Computed values

With PBEsol, we obtain for AlN in the flat-layer P6_3/mmc-type hexagonal structure (planarity imposed), with Mg on 16.7% and Si on 16.7% of cation sites (clamped to the wurtzite phase's (0001) plane at +1% biaxial strain, one quasi-random Al32Mg8Si8N48 cell) (remark: not checked against measurements) a cell parameter a of 3.157 angstrom and a lattice parameter c of 4.368 angstrom.
With r²SCAN, we obtain for B3-type GaN with cation-site occupancies of 12.5% Sr and 12.5% Sn (stress-free, one quasi-random Ga36Sr6Sn6N48 cell) (remark: not checked against measurements) a cell parameter a of 4.682 angstrom.
Calculations on AlN in the flat-layer P6_3/mmc-type hexagonal structure (planarity imposed), with Ca on 8.33% and Hf on 8.33% of cation sites (clamped to the wurtzite phase's (0001) plane at -3% biaxial strain, one quasi-random Al40Ca4Hf4N48 cell) with r²SCAN (remark: not checked against measurements) yield a cell parameter a of 3.111 angstrom and a lattice parameter c of 5.016 angstrom.
With r²SCAN+rVV10, we obtain for Zn₀.₆₇Mg₀.₃₃O:Ca (8.33 cat%), layered hexagonal structure with the layers fixed flat (stress-free, one quasi-random Zn28Mg16Ca4O48 cell) (remark: not checked against measurements) a cell parameter a of 3.485 angstrom and a lattice parameter c of 4.366 angstrom.
With r²SCAN, we obtain for Zn,W-codoped polar orthorhombic Hf₀.₅Zr₀.₅O₂ (Pca2₁) with 6.25% Zn and 6.25% W on the cation sites (stress-free, one quasi-random Hf14Zr14Zn2W2O64 cell) (remark: not checked against measurements) a cell parameter a of 5.263 angstrom, a lattice parameter b of 5.029 angstrom and a lattice parameter c of 5.067 angstrom.
Calculations on zinc blende ZnO with Na on 4.17% of the cation sites and In on 4.17% of the cation sites (stress-free, one quasi-random Zn44Na2In2O48 cell) with PBEsol (remark: not checked against measurements) yield a cell parameter a of 4.583 angstrom.
Calculations on perovskite SrZrO₃ with 1 Mg and 1 W both substituting for Zr per 8 formula units (lowest arrangement found, stress-free, space group P-1, pseudocubic axes a ≤ b ≤ c) with r²SCAN+rVV10 (remark: not checked against measurements) yield a lattice parameter along the a axis of 4.064 angstrom, a b of 4.068 angstrom, a c of 4.074 angstrom, a volume per formula unit of 67.35 Å³, a mean octahedron–anion–octahedron bond angle of 157.9 deg and a largest absolute difference between a cell angle and 90° of 0.2 deg.
With LDA, we obtain for polar orthorhombic (Pca21) ZrO2 with Zn on 6.25% of the cation sites and W on 6.25% of the cation sites (stress-free, one quasi-random Zr28Zn2W2O64 cell) (remark: not checked against measurements) a cell parameter a of 5.202 angstrom, a lattice parameter b of 4.993 angstrom and a lattice parameter c of 5.018 angstrom.
With r²SCAN, we obtain for RuO2 (P42/mnm) (rutile-type structure) a unit-cell edge length a of 4.479 angstrom and a c of 3.108 angstrom. Experimentally, it has a = 4.49, c = 3.11 Å (tetragonal).
With HSE06, we obtain for polar orthorhombic (Pca21) HfO2 with N on 3.12% of the anion sites and H on 3.12% of the anion sites (stress-free, Hf32O60N2H2 cell) (remark: not checked against measurements) a cell parameter a of 5.239 angstrom, a lattice parameter b of 5.037 angstrom and a lattice parameter c of 5.073 angstrom.
Calculations on tetragonal MgF₂ (No. 136) (rutile-type structure) with PBEsol yield a unit-cell edge length a of 4.632 angstrom and a c of 3.056 angstrom. Experiment gives it a = 4.621, c = 3.052 Å (rutile).
With PBEsol, we obtain for MoCo2B4 (Immm) a unit-cell edge length a of 3.0055 angstrom, a b of 3.0304 angstrom and a c of 12.3468 angstrom. As measured, it has a = 3.013, b = 3.072, c = 12.524 Å (single crystal, 293 K, single-crystal X-ray diffraction, on the paper's own axes).